orthorhombic TaNbO4 (Pmmm), uniaxially strained by +2.4% along [010], zero transverse strain by DFT (r2SCAN) -> N(E) within ~0.4 eV of E_F 0.369 states/eV per atom, uniaxial stress (+ tensile, − compressive) 12.94 GPa
orthorhombic BST50 (Pmm2), uniaxial strain ε = +0.75% along [100] by DFT (PBEsol) (remark: doubtful) -> reciprocal of the direction-averaged inverse hole effective mass 1.134 mₑ
tetragonal LGSe (I-42d) by DFT (PBEsol) -> incompressibility 39 GPa
Zn6SeS2Te3 (P31m) by PBEsol+D3 (remark: without LO-TO splitting) -> top zone-centre optical mode 328 cm⁻¹
monoclinic HfVO4 (P2_1/c) by DFT (PBEsol) -> calculated energy band gap 0.00 eV
rutile germania by revPBE+D3 -> calculated energy band gap 0.79 eV [expt.: band gap = 4.68 eV (rutile)]
orthorhombic AuSn8Sb (C222), +0.75% (001) biaxial strain by PET-OMAD-S (machine-learned potential) -> ΔE vs. the undeformed cell 0.552 meV atom⁻¹, mean in-plane stress (negative in compression) 0.422 GPa
cubic Cs4SnS4 (P-43m) by DFT (PBEsol) -> Voigt–Reuss–Hill shear modulus 7.12 GPa, Hill-averaged Young's modulus 18.43 GPa, C11 26.94 GPa, C12 9.00 GPa, C44 6.09 GPa
tetragonal Fe2Co3Pt3 (P-4m2) by DFT (PBEsol) -> formation energy from the elements -0.11 eV atom⁻¹
SnSeTe, sheet by DFT (PBE) -> N(E) within ~0.2 eV of E_F 0.387 states/eV per atom
PbSrHf2O6 (P4/mmm), on the lattice of BaSrHf2O6 by WC -> calculated E_g (direct) 3.164 eV
cubic lithium sulphide (Fm-3m) by DFT (LDA) -> calculated density 1.764 g/cm³, mean nearest-neighbour distance 2.413 Å, unit-cell edge length a 5.572 Å, avg. NN distance at the Li site (4 neighbors) 2.413 Å [expt.: density = 1.63 g/cm³ (fluorite, X-ray), a = 5.71 Å (fluorite, X-ray diffraction)]
trigonal GaAlN2 (P3m1), -1% (0001) biaxial strain by DFT (PBEsol) -> strain component in the direction normal to (0001) 0.502 %
trigonal Ga8N5As3 (P3m1) by DFT (PBE) (remark: doubtful: it includes the strain energy of another functional's geometry) -> formation energy from the elements 0.15 eV atom⁻¹
monoclinic HfSi3O8 (C2/m), +2.25% [010]/[100] shear strain by DFT (PBEsol) -> ΔE vs. the undeformed cell 2.540 meV atom⁻¹, shear stress τ 4.123 GPa
hexagonal BaW6O18 (P6mm), -1.5% (0001) biaxial strain by DFT (PBEsol) -> cell volume per atom 14.1 A^3/atom
rhombohedral KLaTe2 (R-3m) by HSE06@PBE -> calculated energy band gap 2.33 eV
orthorhombic HfZrNiGe4 (Cmcm) by DFT (PBE) -> net magnetic moment μ 0.00 Bohr magnetons per atom
cubic YSn3 by PET-OMat-S (machine-learned potential) -> formation energy from the elements -0.45 eV atom⁻¹ [expt.: formation enthalpy = -209.2 kJ/mol (calorimetry)]
monoclinic InGa6AlN8 (Cm), uniaxial strain ε = +3% along [100] by LAK -> electron band mass 0.20 mₑ
tetragonal Cd2ZnS2Se (I-4m2), +1% (001) biaxial strain by PBE0@PBE -> calculated energy band gap 2.73 eV
rhombohedral HfNbCN (R3m), uniaxial strain ε = -1.5% along [1-100] by DFT (r2SCAN) -> avg. transverse strain ε_T 0.382 %
monoclinic Pt3PdGeSi3 (Pm) by DFT (PBEsol) -> unit-cell edge length a 5.620 Å, lattice parameter b 3.588 Å, unit cell dimension c 6.003 Å, calculated density 11.64 g/cm³, mean nearest-neighbour distance 2.434 Å, lattice parameter β (conventional cell) 90.09 deg
anatase-type stannic oxide (I4_1/amd), uniaxially strained by +3% along [001], zero transverse strain by DFT (LDA) -> static ε_r 9.5 [expt.: unstrained SnO2 (cassiterite, P42/mnm): static permittivity = 14 (natural mineral grains)]
rock-salt magnesium sulphide by AM05 -> cell volume per atom 17.4 A^3/atom [expt.: volume = 17.61 Å³/atom (diffraction)]
cubic strontium hexaboride (Pm-3m) by MACE-MPA-0 (machine-learned potential) -> Voigt–Reuss–Hill shear modulus 90.90 GPa, Hill-averaged Young's modulus 229.3 GPa, C11 364.3 GPa, C12 57.72 GPa, C44 63.16 GPa, polycrystalline Poisson's ratio ν (Hill average) 0.261
CsCl-type PdIn by PBE+SOC -> calculated energy band gap 0.00 eV [expt.: band gap = 0 eV (B2, a metal, no gap)]
monoclinic In3Ga4AlAs8 (Pm), lattice fixed to that of In3Ga4AlP8 by PBE+D3 -> electron band mass 0.05 mₑ
orthorhombic Sb3N5 (Cmcm) by revPBE (remark: doubtful: it includes the strain energy of another functional's geometry) -> formation energy from the elements 0.83 eV atom⁻¹
rhombohedral Pb2HfTiO6 (R3m) by SCAN (remark: doubtful: it includes the strain energy of another functional's geometry) -> formation energy from the elements -2.68 eV atom⁻¹
CsAuSe (Cmcm), +2.4% uniaxial strain along [100] by DFT (PBE) (remark: without LO-TO splitting) -> top zone-centre optical mode 222 cm⁻¹
hexagonal Cr4AlSnC2 (P-6m2), +1.2% (0001) biaxial strain by DFT (PBEsol) -> N(E) within ~0.2 eV of E_F 0.974 states/eV per atom, degree of spin polarisation around E_F -6.11 %, maximum spin magnetic moment on a single atom 0.593 μB, ΔE vs. the undeformed cell 3.670 meV atom⁻¹, mean in-plane stress (negative in compression) 4.043 GPa